| Compound | Symmetry | System | Functional | Remark | Result | observed |
|---|---|---|---|---|---|---|
| antiperovskite Sc3InB | Pm-3m | at 12 GPa | r2SCAN | - | N(E) within ~0.2 eV of EF 0.916 states/eV per atom | - |
| Pd2Si (palladium silicide) | P-62m | under biaxial strain of -3% in the (0001) plane, other dimensions fixed | LDA | - | N(E) within ~0.2 eV of EF 0.193 states/eV per atom; energy relative to the unstrained structure 40.21 meV atom⁻¹; half-trace of the in-plane stress tensor (compression negative) -17.26 GPa | - |
| CuPt-type GaAs0.5Sb0.5 | - | under 1.5 GPa | PBEsol | - | N(E) within ~0.2 eV of EF 0.023 states/eV per atom | - |
| Cu3Pd3Sn2 | R-3m | - | revPBE | - | N(E) within ~0.2 eV of EF 0.308 states/eV per atom | - |
| hcp thulium | P63/mmc | (0001) plane strained biaxially by +3% | r2SCAN | - | N(E) within ~0.2 eV of EF 3.315 states/eV per atom; Fermi velocity averaged over the Fermi surface 1.267 10⁵ m/s; spin polarization around the Fermi energy -54.16 %; maximum local spin moment 1.600 μ_B | unstrained Tm (hexagonal, P63/mmc): ordered moment = 7 μB (for Tm, neutron diffraction) |
| ordered Sn0.2Si0.8 | R3m | in the GeSi4 lattice | PBEsol | - | N(E) within ~0.2 eV of EF 0.105 states/eV per atom | - |
| Al5Co3 | Im-3m | - | PBEsol | - | N(E) within ~0.2 eV of EF 0.542 states/eV per atom; spin polarization around the Fermi energy 7.29 %; maximum local spin moment 0.218 μ_B | - |
| RhRu | Cmmm | - | LAK | doubtful: a missing or small moment may come from starting with too little spin, or none | N(E) within ~0.2 eV of EF 1.513 states/eV per atom; Fermi velocity averaged over the Fermi surface 4.449 10⁵ m/s | - |
| fluorite-type LaH2 | Fm-3m | - | PBEsol | - | N(E) within ~0.2 eV of EF 0.314 states/eV per atom; Fermi velocity averaged over the Fermi surface 5.124 10⁵ m/s; modulus of rigidity (Hill average) 33.30 GPa; VRH Young's modulus 85.70 GPa; elastic constant C11 92.88 GPa; elastic constant C12 54.11 GPa | - |
| MnAl (manganese aluminum) | Pm-3m | - | LAK | - | N(E) within ~0.2 eV of EF 0.461 states/eV per atom; Fermi velocity averaged over the Fermi surface 5.635 10⁵ m/s; spin polarization around the Fermi energy -50.39 %; maximum local spin moment 3.578 μ_B | MnAl (τ, P4/mmm): ordered moment = 1.94 μB (for Mn) |
| cubic SRO | Pm-3m | under 12 GPa | r2SCAN | not the ground state | N(E) within ~0.2 eV of EF 0.222 states/eV per atom; spin polarization around the Fermi energy -62.29 %; maximum local spin moment 1.453 μ_B | SrRuO3 (Pnma) at ambient pressure: ordered moment = 1.4 μB (for Ru, neutron powder diffraction) |
| AlCe2O6Ru | P4/mmm | under 2.5 GPa | PBEsol | - | N(E) within ~0.2 eV of EF 1.320 states/eV per atom; spin polarization around the Fermi energy 81.87 %; maximum local spin moment 0.795 μ_B | - |
| BrNNaTi | R3m | (11-20) plane strained biaxially by +1% | PBEsol | - | N(E) within ~0.2 eV of EF 0.393 states/eV per atom; Fermi velocity averaged over the Fermi surface 1.802 10⁵ m/s; spin polarization around the Fermi energy 34.01 %; maximum local spin moment 0.719 μ_B; energy relative to the unstrained structure 1.391 meV atom⁻¹; half-trace of the in-plane stress tensor (compression negative) 1.511 GPa | - |
| B2 MgAg | Pm-3m | at 4 GPa | PBE+D3 | - | N(E) within ~0.2 eV of EF 0.269 states/eV per atom; Fermi velocity averaged over the Fermi surface 13.70 10⁵ m/s | - |
| Co2NiSi6 | P-3m1 | -3.6% biaxial strain in the (0001) plane | PBEsol | - | N(E) within ~0.2 eV of EF 0.236 states/eV per atom; energy relative to the unstrained structure 34.87 meV atom⁻¹; half-trace of the in-plane stress tensor (compression negative) -11.29 GPa | - |
| C2LaZn3 | P6/mmm | - | PBE | doubtful | N(E) within ~0.2 eV of EF 0.382 states/eV per atom | - |
| N3NbV2 | P-6 | under biaxial strain of +2.25% in the (0001) plane, other dimensions fixed | LDA | - | N(E) within ~0.2 eV of EF 0.271 states/eV per atom; energy relative to the unstrained structure 22.50 meV atom⁻¹; half-trace of the in-plane stress tensor (compression negative) 16.20 GPa | - |
| CHfNNb | R3m | (0001) plane strained biaxially by +3% | PBE | - | N(E) within ~0.2 eV of EF 0.347 states/eV per atom; Fermi velocity averaged over the Fermi surface 6.529 10⁵ m/s | - |
| GeMoSiZr | Pmmm | under 3 GPa | r2SCAN | - | N(E) within ~0.2 eV of EF 0.511 states/eV per atom; Fermi velocity averaged over the Fermi surface 5.850 10⁵ m/s | - |
| Ti2SiGe | Pmma | +2% biaxial strain in the (010) plane, other dimensions held | r2SCAN | - | N(E) within ~0.2 eV of EF 0.399 states/eV per atom; energy relative to the unstrained structure 11.63 meV atom⁻¹; half-trace of the in-plane stress tensor (compression negative) 5.288 GPa | - |
| SiPd | P63/mmc | - | optB86b-vdW | - | N(E) within ~0.2 eV of EF 0.508 states/eV per atom | - |
| Ag3Ca | I4/mmm | - | SCAN | - | N(E) within ~0.2 eV of EF 0.396 states/eV per atom; Fermi velocity averaged over the Fermi surface 8.273 10⁵ m/s | - |
| InGaAl2Se6 | P-3m1 | +1.5% biaxial strain in the (10-10) plane | vdW-DF-cx | - | N(E) within ~0.2 eV of EF 0.369 states/eV per atom | - |
| CuLuSn | P63mc | (10-10) plane strained biaxially by +0.8% | SCAN | - | N(E) within ~0.2 eV of EF 0.136 states/eV per atom | - |
| δ-AuSn | P63/mmc | -2% uniaxial strain along [1-100] | MS2 | - | N(E) within ~0.2 eV of EF 0.336 states/eV per atom; Fermi velocity averaged over the Fermi surface 11.21 10⁵ m/s | - |
| PtS4W | - | isolated sheet | r2SCAN | - | N(E) within ~0.2 eV of EF 0.426 states/eV per atom | - |
| AsClHg2 | P3m1 | - | PBEsol | - | N(E) within ~0.2 eV of EF 0.269 states/eV per atom; Fermi velocity averaged over the Fermi surface 6.798 10⁵ m/s | - |
| Hf2Se6Ti | P-3m1 | (11-20) plane strained biaxially by +0.8% | LDA | doubtful | N(E) within ~0.2 eV of EF 0.171 states/eV per atom | - |
| ordered Hf0.4Ti0.6N | R-3m | +2% uniaxial strain parallel to [0001] | PBEsol | - | N(E) within ~0.2 eV of EF 0.391 states/eV per atom; energy relative to the unstrained structure 4.726 meV atom⁻¹; longitudinal stress in uniaxial tension (+) or compression (−) 7.641 GPa | - |
| half-Heusler BiLuPt | - | - | RPBE+U | - | N(E) within ~0.2 eV of EF 0.088 states/eV per atom | - |
| CoHfNiY | Pmc21 | under uniaxial strain of +2.4% in the [100] direction, other dimensions fixed | PBE | - | N(E) within ~0.2 eV of EF 0.778 states/eV per atom; energy relative to the unstrained structure 3.784 meV atom⁻¹; longitudinal stress in uniaxial tension (+) or compression (−) 3.331 GPa | - |
| InNTi2 | P63/mmc | under uniaxial strain of +3% in the [0001] direction, other dimensions fixed | r2SCAN | - | N(E) within ~0.2 eV of EF 0.508 states/eV per atom; energy relative to the unstrained structure 9.716 meV atom⁻¹; longitudinal stress in uniaxial tension (+) or compression (−) 7.181 GPa | - |